{"compound": "Sn2GeSi", "space_group": "P-4m2", "system": "+1% uniaxial strain along [001]", "method": "GGA-PBEsol", "Voigt–Reuss–Hill shear modulus [GPa]": 32.82, "Hill-averaged Young's modulus [GPa]": 82.21, "c11 [GPa]": 103.7, "c12 [GPa]": 24.51, "c13 [GPa]": 38.39, "c33 [GPa]": 88.34}
{"compound": "NaTlO2", "space_group": "R-3m, no. 166", "method": "PBE0@PBE", "calculated minimum vertical band gap [eV]": 2.554}
{"compound": "ordered Zr0.75Ti0.25C", "space_group": "Pm-3m, no. 221", "method": "GGA-PBE", "electronic density of states near the Fermi level (within about 0.4 eV) [states/eV per atom]": 0.169, "energy of mixing ΔE_mix (reference states: ZrC and TiC, both in space group Fm-3m) [meV atom⁻¹]": 60.71}
{"compound": "CsCl-type TiOs", "method": "r²SCAN", "electronic density of states near the Fermi level (within about 0.2 eV) [states/eV per atom]": 0.185, "polarization-averaged intraband plasma energy [eV]": 4.182, "product of resistivity and electron mean free path, averaged over directions [10⁻¹⁶ Ω m²]": 22.09}
{"compound": "VNbCN", "space_group": "R3m, no. 160", "method": "r²SCAN", "mean atomic volume [Å3/atom]": 10.0}
{"compound": "AlBN2", "space_group": "P-4m2, no. 115", "method": "GGA-PBE", "remark": "doubtful", "hole conductivity effective mass (directional harmonic mean) [mₑ]": 0.719}
{"compound": "α-diplatinum silicide", "system": "(001) biaxial strain, ε = +1%", "method": "r²SCAN", "phonon-limited basal-plane resistivity at room temperature [μΩ·cm]": 5.059, "phonon-limited resistivity along the c axis at room temperature [μΩ·cm]": 4.014, "λ": 0.296, "electronic mean free path ℓ at room temperature [nm]": 34.34, "lab value": "Pt2Si (I4/mmm): resistivity = 35.2 μΩ cm (film, 295 K, four-point probe)"}
{"compound": "LiIn2Ge", "space_group": "Fm-3m, no. 225", "method": "GGA-PBE", "mean atomic volume [Å3/atom]": 22.8}